Calculated properties

1. Hf2ZrS4Se2 (P-3m1): r²SCAN+D3(BJ) volume per atom 23.3 Å³ per atom
2. Al₂Rh₂Co (I4/mmm): PBEsol volume per atom 13.2 Å³ per atom
3. Sn₃AgAu₄Sr₂ (P4̄m2), biaxially strained by +1% in the (001) plane: HSE06 volume per atom 24.9 Å³ per atom
4. Cs2RbRhO6 (Fm-3m), +1% biaxial strain in the (001) plane: r2SCAN volume per atom 19.5 Å³ per atom
5. Pb₈S₅SeTe₂ (P2/m), ε_[001] = +4.5%, uniaxial: r2SCAN volume per atom 29.4 Å³ per atom
6. Ta₃HfC₃Si (R3m): PBEsol volume per atom 12.7 Å³ per atom
7. tetragonal Pt₂Si: PBEsol volume per atom 15.4 Å³ per atom; vs measured: volume = 15.49 Å³/atom (diffraction)
8. PbZn₂Y₂ (P4/mbm): HSEsol volume per atom 22.7 Å³ per atom